Ca₄N₂BrI in R3̄m
functional: DFT (r2SCAN)
lattice parameter along the a axis: 3.755 Å
unit-cell parameter c: 42.35 Å
calculated density: 3.805 g/cc
mean nearest-neighbor separation: 2.655 Å

NiCo in Fddd
functional: DFT (r2SCAN)
lattice parameter along the a axis: 5.027 Å
lattice constant b: 5.025 Å
unit-cell parameter c: 6.727 Å
calculated density: 9.196 g/cc
mean nearest-neighbor separation: 2.447 Å
average distance between Ni and its 12 nearest neighbours: 2.469 Å

RuSn₂ in I4/mcm, biaxially strained by -1% in the (110) plane
functional: DFT (r2SCAN)
lattice parameter along the a axis: 6.373 Å
unit-cell parameter c: 5.709 Å
calculated density: 9.698 g/cc
mean nearest-neighbor separation: 2.776 Å
shortest Sn–X distance (X in the first shell): 2.768 Å
distance from Sn to its farthest first-shell neighbor: 3.530 Å
measured: unstrained RuSn2 (I4/mcm): a = 6.389, c = 5.693 Å (diffraction)

PbSc2RuO6 in R3, +2% biaxial strain in the (0001) plane
functional: DFT (r2SCAN)
lattice parameter along the a axis: 5.589 Å
unit-cell parameter c: 14.32 Å
calculated density: 6.357 g/cc
mean nearest-neighbor separation: 2.074 Å
shortest Pb–X distance (X in the first shell): 2.387 Å
distance from Pb to its farthest first-shell neighbor: 2.387 Å

TlNiF₆ in R3̄
functional: DFT (r2SCAN)
remark: doubtful: two programs disagree under PBEsol
lattice parameter along the a axis: 5.056 Å

MgLaCoAl2 in P4/mmm
functional: DFT (r2SCAN)
lattice parameter along the a axis: 4.574 Å
unit-cell parameter c: 4.761 Å
calculated density: 4.604 g/cc
mean nearest-neighbor separation: 2.495 Å

HfZrN₂O in I4mm, uniaxially strained by +1.5% along [110]
functional: DFT (r2SCAN)
lattice parameter along the a axis: 4.029 Å
unit-cell parameter c: 10.86 Å
calculated density: 5.909 g/cc
mean nearest-neighbor separation: 2.025 Å
shortest Hf–X distance (X in the first shell): 1.934 Å
distance from Hf to its farthest first-shell neighbor: 2.146 Å

Pb3CdTe4 in Pmmm, +2% biaxial strain in the (001) plane
functional: DFT (r2SCAN)
lattice parameter along the a axis: 4.618 Å
lattice constant b: 6.605 Å
unit-cell parameter c: 8.942 Å
calculated density: 7.576 g/cc
mean nearest-neighbor separation: 3.178 Å
shortest Cd–X distance (X in the first shell): 3.104 Å

FrLuTe₂ in P6₃/mmc
functional: hybrid DFT (HSE06)
lattice parameter along the a axis: 4.486 Å
unit-cell parameter c: 18.03 Å
calculated density: 6.905 g/cc
mean nearest-neighbor separation: 3.268 Å

rocksaline MgMoN₂, biaxially strained by +2% in the (0001) plane
functional: DFT (PBEsol)
lattice parameter along the a axis: 2.955 Å
unit-cell parameter c: 10.44 Å
calculated density: 6.240 g/cc
mean nearest-neighbor separation: 2.137 Å
shortest N–X distance (X in the first shell): 2.127 Å
distance from N to its farthest first-shell neighbor: 2.169 Å
measured: unstrained MgMoN2 (P63/mmc): a = 2.911, c = 10.55 Å (powder XRD)

Ti₃Co₂Cu in P4/mmm, biaxially strained by -1.5% in the (001) plane
functional: DFT (r2SCAN)
lattice parameter along the a axis: 2.969 Å
unit-cell parameter c: 9.196 Å
calculated density: 6.656 g/cc
mean nearest-neighbor separation: 2.587 Å
shortest Co–X distance (X in the first shell): 2.574 Å
distance from Co to its farthest first-shell neighbor: 2.589 Å

CdZnSeTe in P3m1, -4.5% biaxial strain in the (0001) plane
functional: hybrid DFT (HSE06)
lattice parameter along the a axis: 4.136 Å
unit-cell parameter c: 14.72 Å
calculated density: 5.853 g/cc
mean nearest-neighbor separation: 2.566 Å
shortest Se–X distance (X in the first shell): 2.454 Å
distance from Se to its farthest first-shell neighbor: 2.613 Å